First-principles data

PET-OMAD-S+D3(BJ) (machine-learned potential) gives C₄H₃Cl₂NS (space group P2₁/c, no. 14) (pressurized to 1.5 GPa) a mean atomic volume of 12.2 Å3/atom. As measured, C4H3Cl2NS (P21/c) at ambient pressure has a volume of 15.05 Å³/atom (293 K, diffraction).

LDA predicts that intermetallic NiPdZn₁₀ (space group Imm2, no. 44) has a N(E) within ~0.4 eV of EF of 0.284 states/eV per atom.

HSE06 predicts that intermetallic Cu₂Ag₇ (space group P3̄1m, no. 162) (pressurized to 3 GPa) has a mean atomic volume of 16.1 Å3/atom.

PET-OMat-S (machine-learned potential) predicts that intermetallic Pd₂AuIn (space group P4/mmm, no. 123) has a Voigt–Reuss–Hill shear modulus of 47.74 GPa, a Hill-averaged Young's modulus of 128.2 GPa, an elastic stiffness constant C11 of 184.2 GPa, an elastic stiffness constant C12 of 104.1 GPa, an elastic stiffness constant C13 of 116.3 GPa and an elastic stiffness constant C33 of 179.4 GPa.

PET-OMat-S (machine-learned potential) predicts that Ru2CuAl2Ga (space group I4/mmm) has a mean atomic volume of 13.6 Å3/atom.

DD-r2SCANH predicts that AgC₅N₆H₃ (space group P2₁/c, no. 14) has a theoretical Eg^dir of 4.342 eV.

r²SCAN gives the lutetium gallium fluoride LuGaF₆ (space group R3̄, no. 148) a Voigt–Reuss–Hill shear modulus of 28.45 GPa, a Hill-averaged Young's modulus of 57.00 GPa, an elastic stiffness constant C11 of 49.86 GPa, an elastic stiffness constant C12 of -20.75 GPa and an elastic stiffness constant C13 of 19.54 GPa.

PET-OMat-S (machine-learned potential) gives stannite Cu2ZnGeSe4 (space group I-42m) (+0.75% biaxial strain in the (110) plane) a mean atomic volume of 22.8 Å3/atom. In the lab, unstrained Cu2ZnGeSe4 (I-42m) shows a volume of 21.73 Å³/atom (diffraction).

r²SCAN gives SrCuSeF (space group P4/nmm, no. 129) an effective mass of electrons of 0.28 m0.

Stillinger-Weber (force field) predicts that ordered ZnSe₀.₂₅S₀.₂₅Te₀.₅ (space group Ama2, no. 40) has a Voigt–Reuss–Hill shear modulus of 33.93 GPa, a Hill-averaged Young's modulus of 89.83 GPa, a maximum zone-centre phonon frequency ω_max of the modelled cell of 416.4 1/cm, an energy relative to the ordered I4̄ structure of 7.133 meV per atom, a ν (Hill average) of 0.324 and a longitudinal sound velocity vl (polycrystalline) of 4.986 km s⁻¹.

M11 predicts that Ba2HfSTe2Se (space group Immm) (+1.6% biaxial strain in the (010) plane) has a theoretical electronic band gap of 5.44 eV.

HSE06 predicts that Ag2BrI (space group P4/mmm) (on the lattice of Na2BrI) has a theoretical electronic band gap of 1.80 eV.

HSE06 gives In₃AsSb₂ (space group P3̄m1, no. 164) (P3m1 configuration, 33% heteroatomic pairs) (remark: doubtful: a label or description may not fit the structure that was computed) a theoretical electronic band gap of 0.00 eV.

LDA gives NbCoNiAl (space group F-43m) a N(E) within ~0.4 eV of EF of 0.968 states/eV per atom.

r²SCAN predicts that the magnesium manganese selenide MgMn₅Se₆ (space group P6̄2m, no. 189) has a mean atomic volume of 24.4 Å3/atom.

HSE06 gives Hf₂MoSe₄Te₂ (space group P6̄m2, no. 187) a theoretical electronic band gap of 0.00 eV.